| Crystal | Space group | System | Method | Remark | Result | measured |
|---|---|---|---|---|---|---|
| α-Si3N4 | P31c | Ba on Si's site, site 6c at 0.08 0.51 0 | HSE06 | - | (0/−1) defect level above the top of the valence band 2.81 eV; (0/−1) defect level below the bottom of the conduction band 3.32 eV; (−1/−2) defect level above the top of the valence band 2.85 eV; (−1/−2) defect level below the bottom of the conduction band 3.28 eV | - |
| indium titanate | Pnma, No. 62 | Ti-on-In antisite defect (Ti_{In}), Wyckoff 4c, x = 0.17, y = 0.25, z = 0.74 | r2SCAN with HSE06 band edges | further charges may be stable | (+1/0) defect level above the top of the valence band 3.06 eV; (+1/0) defect level below the bottom of the conduction band 0.63 eV | - |
| CrBr2 | C2/m | (001) surface, ending in Br over Cr | r2SCAN+U+rVV10 | - | cleavage energy 13.8 meV/Å^2; mean in-plane tensile surface stress 0.0 N/m | - |
| V7S12 | C2/m, No. 12 | - | r2SCAN+rVV10 | - | shortest V–S bond length 2.34 Å | - |
| monoclinic ZrO2 | P21/c | Ge on Zr's site next to La on Zr's site | HSE06 | - | binding energy E_b for Fermi level in the middle of the gap (> 0 is attractive) 0.59 eV; binding energy E_b for Fermi level at the conduction band minimum (> 0 is attractive) -0.14 eV; binding energy E_b for neutral defects (> 0 is attractive) 0.98 eV | - |
| LaGaTiO5(110) surface | C2/c, No. 15 | terminated by O over LaGaO | r²SCAN | - | Δz of surface O (positive away from the slab center) -0.08 Å | - |
| CuBSeS | Cc, No. 9 | Be-on-B substitution (Be_{B}), growth conditions most conducive to defect formation | r2SCAN with HSE06 band edges | - | E_form (E_F at midgap) -0.43 eV | - |
| α-trimagnesium dibismuthide | P-3m1, No. 164 | Li-on-Mg substitution (Li_{Mg}), at (0, 0, 0), Wyckoff 1a | r2SCAN+rVV10 with HSE06 band edges | - | (0/−1) defect level above the top of the valence band 0.00 eV; (0/−1) defect level below the bottom of the conduction band 0.24 eV | - |
| Ba3Fe2O6(101) surface | I4/mmm, No. 139 | terminated by FeO over O | r2SCAN+U | - | offset of occupied surface levels above the VB edge 0.20 eV; mean in-plane tensile surface stress 1.9 N/m | - |
| CuZn2GaS4 | I-42m | Ga on Zn's site, in the growth that favours it most | r2SCAN with HSE06 band edges | further charges may be stable | defect formation energy at the valence band maximum (q = +1) -1.02 eV; defect formation energy at the valence band maximum (q = -1) 3.96 eV | - |
| AgCoF3(10-14) surface | R-3c, No. 167 | terminated by F over AgCoF, from the bulk band edges | r2SCAN+U | - | IP 6.59 eV | - |
| YScS3(001) surface | Pnma, No. 62 | terminated by 2 S over S, from the bulk band edges | HSE06 | - | E_vac − E_CBM 3.83 eV | - |
| Y2Mo4O15 | P21/c, No. 14 | - | r²SCAN | - | volume 15.9 Å^3/atom | volume 15.79 Å³/atom (293 K, diffraction) |
| SrZnSbBr | R-3m | - | r2SCAN+rVV10 | - | layer thickness z_max − z_min from atomic coordinates 10.91 Å; single-layer strain on separation from the parent crystal -0.3 %; interlayer distance in the bulk crystal 13.73 Å; minimum interatomic separation between neighbouring layers 3.89 Å | - |
| Ta4Fe4Si7(101) surface | I4/mmm, No. 139 | terminated by half a layer of Ta2Si2 over 2 Fe | r²SCAN | - | work function φ 4.19 eV | - |
| CaY2ZrO6 | R3, No. 146 | La-on-Ca substitution (La_{Ca}), growth conditions most conducive to defect formation | r2SCAN with HSE06 band edges | - | defect formation energy at the valence band maximum (q = +1) -4.12 eV; defect formation energy at the valence band maximum (q = 0) 1.25 eV; defect formation energy at the valence band maximum (q = -2) 13.28 eV; defect formation energy at the valence band maximum (q = -3) 19.30 eV | - |